As2C2HfTa3 (P3m1) was studied in HSE, where its calculated band gap E_g equals 0.0 eV.
ClCsHRb (R3m) was studied in HSE, where its calculated band gap E_g equals 4.2 eV.
CaMg8Pt4Sr2Y (Cm) was studied in LDA (VWN), where its calculated band gap E_g equals 0.0 eV.
the Co2La6N(010) surface (C2/m) (film 7.7 angstroms in thickness) was studied in BEEF-vdW, where its calculated band gap E_g equals 0.0 eV.
ordered Hf0.5Zr0.5Br2Cl (C2) was studied in HSE03, where its calculated band gap E_g equals 0.4 eV.
The (11-20) surface of ThSi2 (P6/mmm) (12.3 Å film) was studied in HISS, where its calculated band gap E_g equals 0.0 eV. When bulk ThSi2 (β, P6/mmm) is measured, the band gap is 0 eV (a metal, no gap).
Within HSE, ordered Ba0.5Sr0.25Ca0.25Se0.5S0.5 (P2/m) is found to have a calculated band gap E_g of 2.9 eV.
Within BLYP, the (101) surface of CaLa4Zn5 (P4/mmm) (10.8 Å film) is found to have a calculated band gap E_g of 0.0 eV.
Within r²SCAN, InLaMgZn (F-43m) is found to have a calculated band gap E_g of 0.0 eV.
Within HSE, CoHf2Ta2Zr (I-4m2) is found to have a calculated band gap E_g of 0.0 eV.
Within HSE, the ordered In0.2Al0.8As0.2Sb0.8(11-20) surface (R3m) (film 4.3 angstroms in thickness) is found to have a calculated band gap E_g of 2.1 eV.
Within HSE, the (001) surface of ScZrGe (P4/nmm) (15.0 Å film) is found to have a calculated band gap E_g of 0.0 eV.
the Ga2SeY2(11-20) surface (R-3m) (film 6.1 angstroms in thickness) was studied in HSE, where its calculated band gap E_g equals 0.0 eV.
Within HSE, the (001) surface of LaPt2Ge (Cmcm) (12.5 Å film) is found to have a calculated band gap E_g of 0.0 eV.
Within GGA-PBEsol, AlIrLiTa (F-43m) is found to have a calculated band gap E_g of 0.4 eV.
Within vdW-DF, the Al2Cu3Hf2Ni(11-20) surface (P3m1) (film 8.3 angstroms in thickness) is found to have a calculated band gap E_g of 0.0 eV.
As2BaMg2 (I4/mmm) was studied in TASK, where its calculated band gap E_g equals 1.5 eV.
Within HISS, Co3Fe4Pd (I4/mmm) is found to have a calculated band gap E_g of 0.0 eV.
ordered BeMg0.5Zn2.5S4 (Amm2) was studied in HSE, where its calculated band gap E_g equals 4.0 eV.
Within HSE, wolframite-type InO4V (P2/c) is found to have a calculated band gap E_g of 3.1 eV.
Within AM05, the AgBaFS(100) surface (P4/nmm) (film 12.6 angstroms in thickness) is found to have a calculated band gap E_g of 1.6 eV.
Co4Cu (I4/m) was studied in HSE, where its calculated band gap E_g equals 0.0 eV.
Within HISS, the (11-20) surface of Pb4CdS3Se2 (R3m) (4.2 Å film) is found to have a calculated band gap E_g of 2.8 eV.
the InPSZn(11-20) surface (R3m) (film 12.0 angstroms in thickness) was studied in DFT-LDA, where its calculated band gap E_g equals 1.3 eV.
m-O2Zr was studied in optPBE-vdW, where its calculated band gap E_g equals 3.8 eV. As measured, O2Zr (P21/c) has a band gap of 5.5 eV.
BiNbO4 (C2/c) was studied in HSE, where its calculated band gap E_g equals 3.8 eV. In the lab, BiNbO4 (Pnna) shows an optical gap of 3.08 eV (at an unstated temperature, by diffuse reflectance, on a polycrystal).
the Sc2Te3(11-20) surface (R-3) (film 10.6 angstroms in thickness) was studied in HISS, where its calculated band gap E_g equals 1.6 eV.
the O2Ru(100) surface (C2/m) (film 13.8 angstroms in thickness) was studied in HSE, where its calculated band gap E_g equals 0.0 eV. In the lab, bulk O2Ru (phase not stated) shows a band gap of 0 eV (metallic, no gap).
Within HSE12, a film with its surfaces parallel to the (010) planes of BeHg4Te5 (around 9 Å in thickness, indices relative to the ordered structure's axes, outermost Te exchanged for S) is found to have a calculated band gap E_g of 1.5 eV.
Ba2Bi2Ge (C2/m) was studied in r²SCAN+D3(BJ), where its calculated band gap E_g equals 0.0 eV.
Within HSEsol, the AgAl2CuTe4(100) surface (I-42m) (film 6.1 angstroms in thickness) is found to have a calculated band gap E_g of 1.4 eV.
Within B1WC, AlCuHg2Te4 (Pmn2_1) is found to have a calculated band gap E_g of 1.0 eV.